Simulation summary

r2SCAN meta-GGA run on dolomite-type BaTi(BO₃)₂ finished: volume = 12.0 Å³/atom; vs measured: volume = 11.92 Å³/atom (diffraction)
r2SCAN+rVV10 run on manganese aluminum silicide (MnAl₂Si) (P4₂/mnm) finished: volume = 15.1 Å³/atom
r2SCAN meta-GGA run on Sc2IrGa8 (P4/mmm) finished: volume = 17.0 Å³/atom
r2SCAN meta-GGA run on thallium samarium sulfide (TlSmS₂) (R-3m) finished: volume = 27.4 Å³/atom
r2SCAN meta-GGA run on Ta-Nb-Au compound TaNb₆Au (Pm-3) finished: volume = 18.1 Å³/atom
r2SCANh run on lutetium bismuth oxide (LuBiO₄) (P4/nbm) finished: volume = 12.5 Å³/atom
r2SCAN+rVV10 run on Zn3BeTe4 (P-43m) finished: volume = 26.6 Å³/atom
r2SCAN meta-GGA run on strontium nickel germanide (SrNiGe₃) (I4mm) finished: volume = 19.0 Å³/atom